{"compound": "Fe2Gd2O3Se2", "space_group": "I4/mmm", "method": "DFT (PBEsol)", "density [g cm⁻³]": 7.638, "mean NN distance [Å]": 2.236, "length of lattice vector a [Å]": 3.881, "lattice parameter c [Å]": 18.25, "mean distance d_avg of the 4 nearest atoms from the Gd site [Å]": 2.256}
{"compound": "MnNb2Se4", "space_group": "C2/m", "system": "spins alternating (110) planes", "method": "DFT (PBEsol)", "density [g cm⁻³]": 6.949, "mean NN distance [Å]": 2.560}
{"compound": "Ag2MgSnSe2Te2", "space_group": "C2", "method": "r2SCAN meta-GGA", "density [g cm⁻³]": 5.281, "mean NN distance [Å]": 2.649, "length of lattice vector a [Å]": 14.09, "b lattice parameter [Å]": 6.192, "lattice parameter c [Å]": 6.164, "conventional unit-cell parameter β [°]": 115.5}
{"compound": "Pt8Hf", "space_group": "I4/mmm", "method": "r2SCAN meta-GGA", "density [g cm⁻³]": 20.50, "mean NN distance [Å]": 2.782, "length of lattice vector a [Å]": 8.432, "lattice parameter c [Å]": 3.963, "mean distance d_avg of the 12 nearest atoms from the Hf site [Å]": 2.789, "experiment": "a = 8.4, c = 3.955 Å (polycrystal, X-ray diffraction at room temperature)"}
{"compound": "In3Cu2Ag4Au3", "space_group": "P3m1", "method": "r2SCAN meta-GGA", "density [g cm⁻³]": 11.53, "mean NN distance [Å]": 2.797, "length of lattice vector a [Å]": 3.050, "lattice parameter c [Å]": 26.71, "mean distance d_avg of the 12 nearest atoms from the In site [Å]": 2.965}
{"compound": "Nb2TaAsO10", "space_group": "Cm", "system": "at 8 GPa", "method": "DFT (PBEsol)", "density [g cm⁻³]": 6.057, "mean NN distance [Å]": 1.823, "mean distance d_avg of the 6 nearest atoms from the As site [Å]": 1.793}
{"compound": "In2Sc6BN", "space_group": "P4/mmm", "method": "r2SCAN meta-GGA", "density [g cm⁻³]": 4.554, "mean NN distance [Å]": 2.452, "length of lattice vector a [Å]": 4.571, "lattice parameter c [Å]": 9.149, "mean distance d_avg of the 6 nearest atoms from the B site [Å]": 2.304}
{"compound": "TaSr3N3", "space_group": "Cmcm", "method": "HSE06 hybrid DFT", "density [g cm⁻³]": 5.735, "mean NN distance [Å]": 2.238, "length of lattice vector a [Å]": 9.114, "b lattice parameter [Å]": 11.16, "lattice parameter c [Å]": 5.532, "mean distance d_avg of the 3 nearest atoms from the Ta site [Å]": 1.942}
{"compound": "Sc2YAlO6", "space_group": "R-3", "method": "r2SCAN meta-GGA", "density [g cm⁻³]": 4.251, "mean NN distance [Å]": 1.995, "length of lattice vector a [Å]": 5.475, "lattice parameter c [Å]": 13.62, "mean distance d_avg of the 6 nearest atoms from the Sc site [Å]": 2.155}
{"compound": "In4AsSb3", "space_group": "Fmm2", "method": "r2SCAN meta-GGA", "density [g cm⁻³]": 5.575, "mean NN distance [Å]": 2.733}
{"compound": "In4GaP4Bi", "space_group": "R3m", "method": "r2SCAN meta-GGA", "density [g cm⁻³]": 5.333, "mean NN distance [Å]": 2.538, "length of lattice vector a [Å]": 4.212, "lattice parameter c [Å]": 52.41, "mean distance d_avg of the 4 nearest atoms from the Bi site [Å]": 2.823}
{"compound": "SnVMo2Se8", "space_group": "P3m1", "method": "rev-vdW-DF2", "density [g cm⁻³]": 6.307, "mean NN distance [Å]": 2.583, "length of lattice vector a [Å]": 3.486, "lattice parameter c [Å]": 24.85, "mean distance d_avg of the 6 nearest atoms from the Mo site [Å]": 2.582}
{"compound": "Zn12RbCs2As9", "space_group": "Cmmm", "method": "DFT (PBEsol)", "density [g cm⁻³]": 5.609, "mean NN distance [Å]": 2.651, "length of lattice vector a [Å]": 5.852, "b lattice parameter [Å]": 17.55, "lattice parameter c [Å]": 10.43, "mean distance d_avg of the 9 nearest atoms from the Zn site [Å]": 2.798}
{"compound": "V2CO", "space_group": "P6_3/mmc", "method": "r2SCAN meta-GGA", "density [g cm⁻³]": 5.903, "mean NN distance [Å]": 2.042, "length of lattice vector a [Å]": 2.939, "lattice parameter c [Å]": 9.767, "mean distance d_avg of the 6 nearest atoms from the O site [Å]": 2.204}
{"compound": "Zn2Be2S3Se", "space_group": "P3m1", "method": "DFT (PBEsol)", "density [g cm⁻³]": 3.862, "mean NN distance [Å]": 2.192, "length of lattice vector a [Å]": 3.652, "lattice parameter c [Å]": 12.06, "mean distance d_avg of the 4 nearest atoms from the Be site [Å]": 2.183}
{"compound": "CuTiTa", "space_group": "P4/nmm", "method": "r2SCAN meta-GGA", "density [g cm⁻³]": 10.40, "mean NN distance [Å]": 2.714, "length of lattice vector a [Å]": 2.828, "lattice parameter c [Å]": 11.68, "mean distance d_avg of the 13 nearest atoms from the Ta site [Å]": 2.940}
{"compound": "Sr2NI", "space_group": "R-3m", "method": "HSE06 hybrid DFT", "density [g cm⁻³]": 4.874, "mean NN distance [Å]": 2.856, "length of lattice vector a [Å]": 4.002, "lattice parameter c [Å]": 23.30, "mean distance d_avg of the 6 nearest atoms from the N site [Å]": 2.656, "experiment": "a = 4.005, c = 23.055 Å (150 K, diffraction)"}
{"compound": "MnNiS2", "space_group": "R-3m", "method": "DFT (PBEsol)", "density [g cm⁻³]": 5.123, "mean NN distance [Å]": 2.136, "length of lattice vector a [Å]": 3.091, "lattice parameter c [Å]": 20.89, "mean distance d_avg of the 2 nearest atoms from the Ni site [Å]": 2.095}
{"compound": "WSTe", "space_group": "Aem2", "method": "r²SCAN+rVV10", "density [g cm⁻³]": 8.698, "mean NN distance [Å]": 2.524, "length of lattice vector a [Å]": 13.62, "b lattice parameter [Å]": 3.339, "lattice parameter c [Å]": 5.767, "mean distance d_avg of the 3 nearest atoms from the W site [Å]": 2.406}
{"compound": "Ni2Pd4Ti2B", "space_group": "I4/mmm", "method": "DFT (PBEsol)", "density [g cm⁻³]": 9.142, "mean NN distance [Å]": 2.171, "length of lattice vector a [Å]": 5.600, "lattice parameter c [Å]": 7.526, "mean first-shell distance at the Pd site [Å]": 2.065}
{"compound": "NiRuFe8", "space_group": "P3m1", "method": "r2SCAN meta-GGA", "density [g cm⁻³]": 8.229, "mean NN distance [Å]": 2.551, "length of lattice vector a [Å]": 2.561, "lattice parameter c [Å]": 21.54, "mean distance d_avg of the 12 nearest atoms from the Ru site [Å]": 2.585}
{"compound": "SnZnCu2S2Se2", "space_group": "C2", "method": "r2SCAN meta-GGA", "density [g cm⁻³]": 5.174, "mean NN distance [Å]": 2.348, "length of lattice vector a [Å]": 12.44, "b lattice parameter [Å]": 5.536, "lattice parameter c [Å]": 5.550, "conventional unit-cell parameter β [°]": 116.4}
{"compound": "HfTi2W2N5", "space_group": "R3m", "method": "r2SCAN meta-GGA", "density [g cm⁻³]": 11.67, "mean NN distance [Å]": 2.146, "length of lattice vector a [Å]": 3.042, "lattice parameter c [Å]": 37.92, "mean distance d_avg of the 6 nearest atoms from the W site [Å]": 2.180}
{"compound": "Al3GaMn", "space_group": "Imma", "system": "spins alternating (110) planes", "method": "DFT (PBEsol)", "density [g cm⁻³]": 4.516, "mean NN distance [Å]": 2.433}
{"compound": "CdHgZn2Te2Se2", "space_group": "P1", "method": "HSE06 hybrid DFT", "density [g cm⁻³]": 6.164, "mean NN distance [Å]": 2.577, "length of lattice vector a [Å]": 6.153, "b lattice parameter [Å]": 6.158, "lattice parameter c [Å]": 7.450, "mean distance d_avg of the 4 nearest atoms from the Cd site [Å]": 2.745}
{"compound": "NiPt2PdSi4", "space_group": "Pm", "method": "DFT (PBEsol)", "density [g cm⁻³]": 9.863, "mean NN distance [Å]": 2.371, "length of lattice vector a [Å]": 5.441, "b lattice parameter [Å]": 3.513, "lattice parameter c [Å]": 5.882, "conventional unit-cell parameter β [°]": 90.24}
{"compound": "Mo4VSc", "space_group": "C2/m", "method": "r2SCAN meta-GGA", "density [g cm⁻³]": 8.310, "mean NN distance [Å]": 2.687, "length of lattice vector a [Å]": 10.09, "b lattice parameter [Å]": 3.150, "lattice parameter c [Å]": 6.351, "conventional unit-cell parameter β [°]": 108.3}
{"compound": "Ta2Pb3NaO9", "space_group": "P-3m1", "method": "r2SCAN meta-GGA", "density [g cm⁻³]": 9.186, "mean NN distance [Å]": 2.129, "length of lattice vector a [Å]": 5.799, "lattice parameter c [Å]": 7.140, "mean distance d_avg of the 12 nearest atoms from the Pb site [Å]": 2.917}
{"compound": "SnAlCa6O2", "space_group": "Fm-3m", "method": "r2SCAN meta-GGA", "density [g cm⁻³]": 3.088, "mean NN distance [Å]": 2.613, "length of lattice vector a [Å]": 9.653, "mean distance d_avg of the 12 nearest atoms from the Sn site [Å]": 3.413}
{"compound": "C6H6N2O2Se", "space_group": "P-1", "method": "r²SCAN+D3(BJ)", "density [g cm⁻³]": 2.005, "mean NN distance [Å]": 1.172, "length of lattice vector a [Å]": 4.883, "b lattice parameter [Å]": 5.790, "lattice parameter c [Å]": 12.86, "mean distance d_avg of the 2 nearest atoms from the Se site [Å]": 1.858}
{"compound": "HfWS2Se2", "space_group": "P3m1", "method": "r²SCAN+rVV10", "density [g cm⁻³]": 7.458, "mean NN distance [Å]": 2.540, "length of lattice vector a [Å]": 3.498, "lattice parameter c [Å]": 12.28, "mean distance d_avg of the 6 nearest atoms from the Hf site [Å]": 2.513}
{"compound": "Ir3Te2", "space_group": "R32", "method": "r2SCAN meta-GGA", "remark": "doubtful", "density [g cm⁻³]": 13.76}